DFT results

Compound & Space group & Method & Result & lab value \\
\hline
Y3La2P4 & R-3m & r2SCAN & volume 26.7 Å³ per atom & - \\
BePt2GdSi & I4mm & PBE & formation energy -0.96 eV per atom & - \\
Ho(OH)3 (holmium(III) hydroxide) & Imm2 & r2SCAN+rVV10 & density 5.62 g/cm³; energy above competing phases 128 meV/atom & Ho(OH)3 (P63/m): density = 6.02 g/cm³ \\
Lu2O2Te & P-3m1 & r2SCAN & bulk modulus 112 GPa & - \\
CaMnCoB6 & Imm2 & r2SCAN & volume 8.9 Å³ per atom & - \\
orthorhombic lithium indium selenide & - & HSE06 & calculated band gap 2.62 eV & band gap = 2.83 eV (298 K) \\
CsTaSe3 & Pna21 & HSE06 & calculated least direct gap 0.49 eV & - \\
CuBS2 & P-4m2 & r2SCAN & calculated band gap 0.89 eV & CuBS2 (I-42d): band gap = 3.61 eV (powder, UV-Vis diffuse reflectance) \\